ZnInPO in Pmc21, -2.25% uniaxial strain along [100]
functional: DFT-r2SCAN
cell volume per atom: 17.7 Å³ per atom

intermetallic MgTaPt2 in Fm-3m, no. 225
functional: DFT-r2SCAN
cell volume per atom: 16.3 Å³ per atom

Ti2AlC MAX phase, +1.5% biaxial strain in the (10-10) plane
functional: DFT-HSE06
cell volume per atom: 14.0 Å³ per atom

K3Rb3H4F2 in C2, no. 5
functional: PET-MAD-S 1.6 (machine-learned potential)
cell volume per atom: 22.9 Å³ per atom

Ba2AlO3Br in P4/nmm, no. 129
functional: DFT-r2SCAN
cell volume per atom: 18.5 Å³ per atom

SnTe2 (tin ditelluride) in Pa-3, no. 205
functional: DFT-HSE06
cell volume per atom: 36.6 Å³ per atom

L11 PtCu, -1% uniaxial strain along [11-20]
functional: DFT-r2SCAN
cell volume per atom: 13.6 Å³ per atom

Ti4MnCu in P4/mmm
functional: DFT-PBEsol
cell volume per atom: 14.4 Å³ per atom

BeO in Fm-3m
functional: DFT (LDA)
cell volume per atom: 5.7 Å³ per atom
expt.: BeO (P63mc): volume 6.90 Å³/atom (diffraction)

Ga4NAs2Bi in R3m
functional: PET-OMat-S (machine-learned potential)
cell volume per atom: 22.8 Å³ per atom

elpasolite cesium silver bismuth chloride, -2.25% biaxial strain in the (001) plane
functional: DFT-r2SCAN
cell volume per atom: 30.7 Å³ per atom
expt.: unstrained Cs2AgBiCl6 (Fm-3m): volume 31.43 Å³/atom (293 K, diffraction)

C6H10Cl4N4Ni in P-1
functional: PET-OMat-S+D3(BJ) (machine-learned potential)
cell volume per atom: 12.1 Å³ per atom

AuGe4GaSb4 in P2, no. 3, at 3 GPa
functional: optB88-vdW
cell volume per atom: 24.0 Å³ per atom

intermetallic TiCu5 in F-43m, no. 216, +0.5% uniaxial strain along [110]
functional: PET-OMAD-S (machine-learned potential)
cell volume per atom: 12.3 Å³ per atom

cubic perovskite strontium ferrate(IV) in Pm-3m, no. 221, +2% biaxial strain in the (111) plane
functional: CHGNet 0.3.0 (machine-learned potential)
cell volume per atom: 12.3 Å³ per atom

intermetallic BaCoBi2 in Cmcm, no. 63, spins alternating (001) planes
functional: DFT-PBEsol
cell volume per atom: 27.4 Å³ per atom